Calculated properties

rocksalt tantalum monocarbide (Fm3̄m) by PBEsol (remark: doubtful) -> electron-phonon coupling parameter 0.760; vs lab value: electron–phonon coupling constant = 0.62
gold (Au) (Fm3̄m) by r2SCAN -> electron-phonon coupling parameter 0.207, electronic MFP λe (T = 300 K) 30.57 nm; vs lab value: electron–phonon coupling constant = 0.13 (femtosecond pump-probe reflectivity)
CsCl-type RuTi by PBEsol -> electron-phonon coupling parameter 0.140, electronic MFP λe (T = 300 K) 34.05 nm
nickel monoboride (NiB) (Cmcm), at 12 gigapascals by r2SCAN -> electron-phonon coupling parameter 0.217, electronic MFP λe (T = 300 K) 13.67 nm
fluorite-type nickel disilicide by r2SCAN -> electron-phonon coupling parameter 0.271, electronic MFP λe (T = 300 K) 14.16 nm
B2 PdCu, at 5 gigapascals by r2SCAN -> electron-phonon coupling parameter 0.095, electronic MFP λe (T = 300 K) 35.83 nm
Li3Ga2 (R-3m), +5.4% shear strain between [0001] and [11-20] by PBEsol -> electron-phonon coupling parameter 0.351, electronic MFP λe (T = 300 K) 13.09 nm
fcc calcium metal by r2SCAN -> electron-phonon coupling parameter 0.125, electronic MFP λe (T = 300 K) 24.55 nm
L12 Pt₃Lu (Pm3̄m) by PBEsol -> electron-phonon coupling parameter 0.278, electronic MFP λe (T = 300 K) 10.43 nm
L12 scandium trialuminide (Pm3̄m) by r2SCAN (remark: doubtful) -> electron-phonon coupling parameter 0.201
B2 IrAl (Pm-3m), at 8 GPa by PBEsol -> electron-phonon coupling parameter 0.094, electronic MFP λe (T = 300 K) 125.4 nm
NaCl-type tin monoarsenide, at 1.5 gigapascals by r2SCAN -> electron-phonon coupling parameter 0.494, electronic MFP λe (T = 300 K) 11.74 nm; vs lab value: SnAs (Fm-3m) at ambient pressure: electron–phonon coupling constant = 0.66 (single crystal, by McMillan's formula, inverted McMillan equation from Tc and calorimetric Debye temperature)
rocksalt hafnium monocarbide (Fm3̄m) by PBEsol -> electron-phonon coupling parameter 0.177, electronic MFP λe (T = 300 K) 24.22 nm
rocksalt hafnium mononitride (Fm3̄m), at 1.5 gigapascals by PBEsol -> electron-phonon coupling parameter 0.714, electronic MFP λe (T = 300 K) 6.156 nm
C15 HfZn₂ (Fd3̄m) by r2SCAN -> electron-phonon coupling parameter 0.708, electronic MFP λe (T = 300 K) 2.144 nm
δ-titanium mononitride by r2SCAN -> electron-phonon coupling parameter 0.761, electronic MFP λe (T = 300 K) 3.700 nm
A15 Mo3Ga (Pm-3n) by PBEsol -> electron-phonon coupling parameter 0.437, electronic MFP λe (T = 300 K) 5.848 nm
vanadium monoboride (VB) (Cmcm), lattice parameters set to TaB values by PBEsol -> electron-phonon coupling parameter 0.302, electronic MFP λe (T = 300 K) 6.490 nm
BaZn (Pm3̄m) by PBEsol (remark: doubtful) -> electron-phonon coupling parameter 0.540
zirconium (Zr) (Fm3̄m) by PBEsol -> electron-phonon coupling parameter 1.283, electronic MFP λe (T = 300 K) 1.962 nm; vs lab value: Zr (hcp, P63/mmc): electron–phonon coupling constant = 0.41 (by McMillan's formula, Coulomb pseudopotential taken as 0.13)
B2 ScAl (Pm3̄m) by r2SCAN -> electron-phonon coupling parameter 0.181, electronic MFP λe (T = 300 K) 13.57 nm
antiperovskite Sc₃InN (Pm3̄m) by r2SCAN -> electron-phonon coupling parameter 0.171, electronic MFP λe (T = 300 K) 9.809 nm
hcp zinc metal (P6₃/mmc), ε_[112̄0] = +1.2%, uniaxial by PBEsol -> electron-phonon coupling parameter 0.397, electronic MFP λe (T = 300 K) 17.32 nm; vs lab value: unstrained Zn (P63/mmc): electron–phonon coupling constant = 0.38 (by McMillan's formula, from measured Tc with mu* = 0.13)
molybdenum (Mo) (Im3̄m) by r2SCAN -> electron-phonon coupling parameter 0.422, electronic MFP λe (T = 300 K) 13.18 nm; vs lab value: electron–phonon coupling constant = 0.41 (bcc, by McMillan's formula, from McMillan equation with mu* = 0.13)
rocksalt lanthanum monosulphide, at 0.5 gigapascals by r2SCAN -> electron-phonon coupling parameter 0.415, electronic MFP λe (T = 300 K) 6.676 nm
elemental silver (Ag) (Fm3̄m) by r2SCAN -> electron-phonon coupling parameter 0.140, electronic MFP λe (T = 300 K) 49.36 nm; vs lab value: electron–phonon coupling constant = 0.1 (point-contact (transport-like) lambda, free-electron model, point-contact spectroscopy)
Pt7Cu (Fm-3m) by r2SCAN (remark: doubtful) -> electron-phonon coupling parameter 0.475
rutile-type ruthenium oxide, [110] axis strained by +2.25%, remaining dimensions unchanged by PBEsol -> electron-phonon coupling parameter 1.406, electronic MFP λe (T = 300 K) 4.070 nm
L12 Zr₃Al, at 8 gigapascals by PBEsol (remark: doubtful) -> electron-phonon coupling parameter 0.403
palladium (Pd) (Fm3̄m), at 2 gigapascals by r2SCAN -> electron-phonon coupling parameter 0.383, electronic MFP λe (T = 300 K) 8.064 nm
CaF2-type platinum dialuminide, lattice parameters set to PtGa₂ values by r2SCAN -> electron-phonon coupling parameter 0.437, electronic MFP λe (T = 300 K) 12.98 nm
rocksalt titanium monocarbide by r2SCAN -> electron-phonon coupling parameter 0.207, electronic MFP λe (T = 300 K) 23.22 nm